First-principles data

Formula & Symmetry & Theory & Cell volume per atom [Å^3/atom] & experiment \\
\hline
MgCu2-type HoAl2 & - & DFT (PBEsol) & 19.5 & - \\
Ra2BiTaO6 & P4/mmm, no. 123 & HSE06 hybrid DFT & 16.4 & - \\
CuSe2Cl & P21/c, no. 14 & r2SCAN+rVV10 & 23.3 & - \\
SrCaSn & Pnma & DFT (PBE) & 35.4 & volume 35.12 Å³/atom (diffraction) \\
Yb2O2Se & P-3m1, no. 164 & r2SCAN meta-GGA & 16.6 & volume 16.41 Å³/atom (diffraction) \\
RbFeOBr2 & Pbcm, no. 57 & r2SCAN+rVV10 & 25.6 & - \\
Cr2PtAu & P4/mmm, no. 123 & DFT (PBE) & 15.1 & - \\
Li9Fe5O14 & C2, no. 5 & r2SCAN+U & 8.7 & - \\
U2Pt2Sn & P4/mbm & r2SCAN meta-GGA & 22.6 & - \\
Na2Li2BaTe3 & P4mm, no. 99 & r2SCAN meta-GGA & 29.7 & - \\
K2FeSe2 & Ibam, no. 72 & r2SCAN meta-GGA & 29.0 & - \\
ordered Mg0.8Cd0.2Ag & P4/mmm, no. 123 & r2SCAN meta-GGA & 18.1 & - \\